Calculated properties

Formula, Space group, System, Functional, Remark, Result, experiment
Mg3V2O8 (magnesium orthovanadate), "Cmce, #64", "Se atom occupying an O lattice site (Se_O) (site 1 of 3), 1/16 substitution", WC, -, calculated width of the largest electronic gap close to EF 1.771 eV; calculated E_LUMO − E_HOMO 1.771 eV, "undoped Mg3V2O8 (Cmce): optical gap 3.85 eV (fundamental absorption boundary, optical absorption)"
Ca2Nb2O7 (calcium pyroniobate), "C2/m, #12", "Na atom occupying a Ca lattice site (Na_Ca), 1/6 substitution", HSE06, -, calculated width of the largest electronic gap close to EF 5.072 eV; calculated E_LUMO − E_HOMO 0.083 eV; total spin magnetic moment of the cell 1 Bohr magnetons; maximum site-projected spin moment 0.201 Bohr magnetons, undoped Ca2Nb2O7 (phase not stated): band gap 4.3 eV (powder)
Cs2S, Pnma, "neutral Kr interstitial, 48-atom cell", GW (G0W0@r2SCAN), -, calculated width of the largest electronic gap close to EF 3.609 eV; calculated E_LUMO − E_HOMO 3.609 eV, -
MgCd5Te6, "P-4m2, #115", "Cl atom occupying a Te lattice site (Cl_Te) (site 1 of 3), 1/12 substitution", HSE06, -, calculated width of the largest electronic gap close to EF 1.393 eV; calculated E_LUMO − E_HOMO 0.000 eV, -
K2TlInO4, "P2/m, #10", "Ga atom occupying a Tl lattice site (Ga_Tl), 1/6 substitution", vdW-DF3-opt1, -, calculated width of the largest electronic gap close to EF 1.390 eV; calculated E_LUMO − E_HOMO 1.390 eV, -
Pb4Sn3S4Se3, "Cm, #8", "As atom occupying a S lattice site (As_S) (site 3 of 4), 1/12 substitution", HLE16, -, calculated width of the largest electronic gap close to EF 0.728 eV; calculated E_LUMO − E_HOMO 0.000 eV, -
RbTbS2, "R-3m, #166", -, r2SCAN0, "doubtful: the k-points may have missed a band edge, or a crossing of bands", calculated width of the largest electronic gap close to EF 4.832 eV; calculated E_LUMO − E_HOMO 4.832 eV, -
LiF2H, "R-3m, #166", -, r2SCAN, -, calculated width of the largest electronic gap close to EF 9.242 eV; calculated E_LUMO − E_HOMO 9.242 eV, -
TlSbSe2, "P1, #1", "neutral Se monovacancy (V_Se) (site 3 of 4), periodic cell with 32 atoms", HSE06, -, calculated width of the largest electronic gap close to EF 0.837 eV; calculated E_LUMO − E_HOMO 0.837 eV, "undoped TlSbSe2 (monoclinic, P21): band gap 0.82 eV (single crystal)"
RaGa2SiSe6, "P1, #1", -, r2SCAN+D4, -, calculated width of the largest electronic gap close to EF 2.791 eV; calculated E_LUMO − E_HOMO 2.791 eV, -
diamond cubic elemental silicon, "Fd-3m, #227", "substitutional F atom (F_Si), 1/32 substitution", LC-ωPBE, -, calculated width of the largest electronic gap close to EF 4.747 eV; calculated E_LUMO − E_HOMO 4.747 eV; total spin magnetic moment of the cell 1 Bohr magnetons; maximum site-projected spin moment 0.281 Bohr magnetons, undoped Si (Fd-3m): band gap 1.11 eV (300 K)
CdHgSSe, Cm, "neutral Se vacancy (next to 3 Cd and 1 Hg), 32-atom cell", HSE06, -, calculated width of the largest electronic gap close to EF 1.427 eV; calculated E_LUMO − E_HOMO 1.427 eV, -
Rb2PdHg2Cl8, "C2/m, #12", "neutral Hg monovacancy (V_Hg), periodic cell with 26 atoms", DD-RSH-CAM, -, calculated width of the largest electronic gap close to EF 4.460 eV; calculated E_LUMO − E_HOMO 4.460 eV, -
Cs2LiAlCl6, "P-3m1, #164", "Sn atom occupying an Al lattice site (Sn_Al), doped with 16.7% tin", HSE06, -, calculated width of the largest electronic gap close to EF 2.816 eV; calculated E_LUMO − E_HOMO 1.056 eV; total spin magnetic moment of the cell 1 Bohr magnetons; maximum site-projected spin moment 0.310 Bohr magnetons, -
Sc2MnTeO8, "Cmmm, #65", -, DD-PBE0, -, calculated width of the largest electronic gap close to EF 2.280 eV; calculated E_LUMO − E_HOMO 2.280 eV; maximum site-projected spin moment 2.704 Bohr magnetons, -
ordered Mg0.25Cd0.5Hg0.25Te, "Pm, #6", "Ag atom occupying a Mg lattice site (Ag_Mg), 1/4 substitution", r2SCAN, -, calculated width of the largest electronic gap close to EF 0.789 eV; calculated E_LUMO − E_HOMO 0.000 eV, -
HfSn2Se6, "P-3m1, #164", "neutral antisite Se on the Sn sublattice (Se_Sn), periodic cell with 36 atoms", r2SCAN+D3(BJ)-ATM, -, calculated width of the largest electronic gap close to EF 0.786 eV; calculated E_LUMO − E_HOMO 0.786 eV, -
KCuS, "Pnma, #62", "Cd atom occupying a Cu lattice site (Cd_Cu), 1/8 substitution", PBEsol, -, calculated width of the largest electronic gap close to EF 1.037 eV; calculated E_LUMO − E_HOMO 0.000 eV, -
CdCN2, R-3m, "Tl substituting for Cd, 1 in 8", HSE06, -, calculated width of the largest electronic gap close to EF 2.218 eV; calculated E_LUMO − E_HOMO 0.000 eV, -
monazite-type BiPO4, P21/c, "Ge substituting for P, 1 in 4", DD-RSH-CAM, -, calculated width of the largest electronic gap close to EF 4.078 eV; calculated E_LUMO − E_HOMO 1.400 eV; total spin magnetic moment of the cell 1 Bohr magnetons; maximum site-projected spin moment 0.508 Bohr magnetons, "BiPO4 (P21/c): optical gap 3.8 eV (from a Tauc plot for an indirect gap, at an unstated temperature, by diffuse reflectance, on a powder)"
ordered Mg0.375Cd0.375Zn0.25Se, "P-4, #81", "Sb atom occupying a Cd lattice site (Sb_Cd) (site 2 of 2), 1/6 substitution", HISS, doubtful, calculated width of the largest electronic gap close to EF 0.642 eV; total spin magnetic moment of the cell 0.250 Bohr magnetons; maximum site-projected spin moment 0.083 Bohr magnetons, -
SrCa2PbTe4, "P2/m, #10", -, HSE06, -, calculated width of the largest electronic gap close to EF 2.697 eV; calculated E_LUMO − E_HOMO 2.697 eV, -
Ga4NPAs2, "P-4m2, #115", "neutral antisite As on the P sublattice (As_P), periodic cell with 32 atoms", GW (G0W0@r2SCAN), -, calculated width of the largest electronic gap close to EF 0.543 eV; calculated E_LUMO − E_HOMO 0.543 eV, -
ordered In0.5Ga0.5P0.5Sb0.5, "P3m1, #156", "Te atom occupying a Sb lattice site (Te_Sb), 1/9 substitution", HSE06, -, calculated width of the largest electronic gap close to EF 0.555 eV; calculated E_LUMO − E_HOMO 0.000 eV, -
MgCu2GeTe4, "I-42m, #121", "Pb atom occupying a Cu lattice site (Pb_Cu), 1/10 substitution", HSE06, -, calculated width of the largest electronic gap close to EF 0.748 eV; calculated E_LUMO − E_HOMO 0.000 eV, -
V2CrGaO6, "R3, #146", -, HISS, doubtful, calculated width of the largest electronic gap close to EF 3.986 eV, -
ScAg2ZnF7, Imm2, "Cd substituting for Zn, 1 in 4", DD-r2SCANH, -, calculated width of the largest electronic gap close to EF 6.359 eV; calculated E_LUMO − E_HOMO 6.359 eV, -
TaVIr2Ge2, "Pm, #6", -, HSE06, -, calculated width of the largest electronic gap close to EF 1.215 eV; calculated E_LUMO − E_HOMO 1.215 eV, -
Bi4As2S3, "P-3m1, #164", -, r2SCAN+D3(BJ), -, calculated width of the largest electronic gap close to EF 0.802 eV; calculated E_LUMO − E_HOMO 0.802 eV, -
wurtzite-stannite Cu2HgSiS4, -, "Au atom occupying a Si lattice site (Au_Si), 1/4 substitution", HSE06, -, calculated width of the largest electronic gap close to EF 1.074 eV, -
RbLiO, Pnma, -, HISS, -, calculated width of the largest electronic gap close to EF 4.542 eV; calculated E_LUMO − E_HOMO 4.542 eV, -
AuCl (aurous chloride), "I4_1/amd, #141", "Ag atom occupying an Au lattice site (Ag_Au), 1/16 substitution", HSE06, -, calculated width of the largest electronic gap close to EF 2.638 eV; calculated E_LUMO − E_HOMO 2.638 eV, -